{"formula": "CdI2-type FeBr2", "sg": "P-3m1", "case": "sheet, 5 layers", "xc": "rev-vdW-DF2", "work function [eV]": 5.42}
{"formula": "orthorhombic iridium monosilicide", "case": "(001)-oriented surface, 9.4 Å thick film", "xc": "DFT-PBE", "work function [eV]": 4.67, "expt.": "IrSi (Pnma): work function = 5.08 eV (photoemission in UHV)"}
{"formula": "rock-salt TaC", "sg": "Fm-3m", "case": "(110) surface, 9.4 Å film", "xc": "DFT-PBEsol", "work function [eV]": 4.07, "expt.": "TaC (Fm-3m): work function = 3.93 eV (298 K)"}
{"formula": "NbW₂CrP₂", "sg": "P4mm", "case": "(110)-oriented surface, 9.0 Å thick film", "xc": "DFT-PBE", "remark": "doubtful", "work function [eV]": 4.67}
{"formula": "Ta₂MoCN₂", "sg": "Amm2", "case": "(010)-oriented surface, 4.5 Å thick film", "xc": "DFT (r2SCAN)", "work function [eV]": 4.35}
{"formula": "carborundum", "sg": "P3m1", "case": "(112̄0)-oriented surface, 4.6 Å thick film", "xc": "DFT-PBE", "work function [eV]": 4.84, "expt.": "SiC (phase not stated): work function = 4.4 eV"}
{"formula": "YCo2Ge2", "sg": "I4/mmm", "case": "(100) surface, 7.8 Å film", "xc": "DFT-PBEsol", "work function [eV]": 4.31}
{"formula": "VSn2SSe5", "sg": "Cm", "case": "sheet, 1 layer", "xc": "DFT (LDA)", "remark": "doubtful", "work function [eV]": 5.79}
{"formula": "RhCu₂", "sg": "I4/mmm", "case": "(001)-oriented surface, 5.5 Å thick film", "xc": "DFT-PBEsol", "work function [eV]": 4.39}
{"formula": "Ta₆Mo", "sg": "C2/m", "case": "(001)-oriented surface, 21.7 Å thick film", "xc": "RPBE", "work function [eV]": 3.15}
{"formula": "TaV₂W₃", "sg": "Cmmm", "case": "(010)-oriented surface, 4.4 Å thick film", "xc": "DFT (LDA)", "work function [eV]": 4.89}
{"formula": "PdAg₃", "case": "(100)-oriented film, slab thickness of about 10 Å", "xc": "DFT (r2SCAN)", "work function [eV]": 4.44}
{"formula": "Fe2CoNi", "sg": "P4/mmm", "case": "(110) surface, 8.2 Å film", "xc": "DFT-PBE", "work function [eV]": 4.73}
{"formula": "PbCdTe₂", "sg": "P6₃mc", "case": "2D slab, 1-layer-thick film", "xc": "MS2", "remark": "doubtful", "work function [eV]": 2.90}
{"formula": "Hf₂ZrCN₂", "sg": "I4mm", "case": "(110)-oriented surface, 4.5 Å thick film", "xc": "DFT-PBEsol", "work function [eV]": 2.66}
{"formula": "RuRh", "sg": "R-3m", "case": "(11-20) surface, 6.7 Å film", "xc": "DFT (r2SCAN)", "work function [eV]": 4.34}
{"formula": "YNbSe₆", "case": "2D slab", "xc": "DFT-PBE", "remark": "doubtful", "work function [eV]": 5.55}
{"formula": "Nb₃S₄", "sg": "P6₃/m", "case": "(0001)-oriented surface, 6.7 Å thick film", "xc": "DFT (r2SCAN)", "work function [eV]": 4.47}
{"formula": "tungsten(IV) telluride", "case": "bismuth replacing tungsten in a sheet, with 14.3% bismuth and -0.75% equibiaxial strain in the sheet plane", "xc": "WC", "work function [eV]": 4.30}
{"formula": "GaScO₃", "sg": "P3m1", "case": "2D slab, thickness of 4 layers", "xc": "DFT-PBEsol", "remark": "doubtful: the k-mesh, or the interpolation on it, may be too coarse", "work function [eV]": 4.41}
{"formula": "VTaC₂", "sg": "R3̄m", "case": "(112̄0)-oriented surface, 7.7 Å thick film", "xc": "DFT-PBE", "work function [eV]": 4.06}
{"formula": "NbW₃Ti₂C₆", "sg": "C2/m", "case": "(010)-oriented surface, 13.8 Å thick film", "xc": "DFT-PBE", "work function [eV]": 4.28}
{"formula": "TiCrN₂", "sg": "P4/mmm", "case": "(110)-oriented surface, 4.2 Å thick film", "xc": "DFT-PBEsol", "work function [eV]": 3.36}
{"formula": "WAs2", "sg": "C2/m", "case": "(100) surface, 4.0 Å film", "xc": "DFT-PBE", "work function [eV]": 4.50}
{"formula": "PbBi", "sg": "P4/mmm", "case": "(110)-oriented surface, 7.3 Å thick film", "xc": "DFT-PBEsol", "work function [eV]": 4.01}
{"formula": "Au₂Al", "case": "(110)-oriented film, slab thickness of about 9 Å", "xc": "DFT-PBE", "work function [eV]": 4.69}
{"formula": "InBAlAs₃", "sg": "Imm2", "case": "(100)-oriented surface, 7.6 Å thick film", "xc": "revPBE+D3(BJ)", "work function [eV]": 4.39}
{"formula": "Fe₂Ni₃", "case": "(100)-oriented film, thickness ≈ 7 Å, indexed as {211} in the underlying cubic cell, Pt substituted for the outermost Fe", "xc": "DFT-PBE", "work function [eV]": 5.13}
{"formula": "rutile vanadium(IV) oxide", "sg": "P4₂/mnm", "case": "(100)-oriented surface, 6.8 Å thick film", "xc": "DFT (r2SCAN)", "work function [eV]": 5.96, "expt.": "VO2 (P21/c): work function = 4.81 eV"}
{"formula": "CoNiSi₄", "sg": "R3̄m", "case": "(101̄0)-oriented surface, 4.4 Å thick film", "xc": "DFT (r2SCAN)", "work function [eV]": 4.61}
{"formula": "WMo", "sg": "Cmmm", "case": "(010)-oriented surface, 6.7 Å thick film", "xc": "DFT-PBE", "work function [eV]": 4.89}
{"formula": "L10 NiFe", "sg": "P4/mmm", "case": "(110)-oriented surface, 3.5 Å thick film", "xc": "DFT-PBEsol", "work function [eV]": 4.74}